DFT results

Ir4 P4 S3 Te1 in R3, #146 / r2SCAN0 / volume: 15.8 Å3/atom
V3 W2 in R3̄m, #166 / HSE06 / volume: 14.1 Å3/atom
SrNbNO2 in I4cm / PET-OMAD-S (machine-learned potential) / volume: 13.1 Å3/atom
alpha′-Ga₂S₃ in Cc, #9, under uniaxial strain of -1.5% in the [010] direction / PBEsol / volume: 21.2 Å3/atom; vs measured: unstrained Ga2S3 (Cc): volume 21.34 Å³/atom (294 K, diffraction)
ordered Ba₀.₅Ca₀.₅ in Fd3̄m, #227 / LDA / volume: 44.4 Å3/atom
As1 In4 N1 P2 in R3m, #160 / HSE06 / volume: 23.6 Å3/atom
Ag1 Al1 Se2 Si1 Te2 in C2, #5 / PBEsol / volume: 26.8 Å3/atom
Cl6 Cs2 In1 Li1 in P3̄m1, #164 / PBEsol / volume: 28.1 Å3/atom; vs measured: Cl6 Cs2 In1 Li1 (R-3m): volume 28.02 Å³/atom (diffraction)
Ag2 Au3 in C2/m, #12, at p = 8 GPa / r2SCAN+rVV10 / volume: 16.3 Å3/atom
Au1 Cu1 Zn2 in Pmmn, #59 / HSE06 / volume: 14.6 Å3/atom; vs measured: Au1 Cu1 Zn2 (Fm-3m): volume 14.38 Å³/atom (diffraction)
C3 W2 in P6₃/mmc, #194 / r2SCAN+D3(BJ) / volume: 9.6 Å3/atom
TiSi3C4 in Amm2 / WC / volume: 11.0 Å3/atom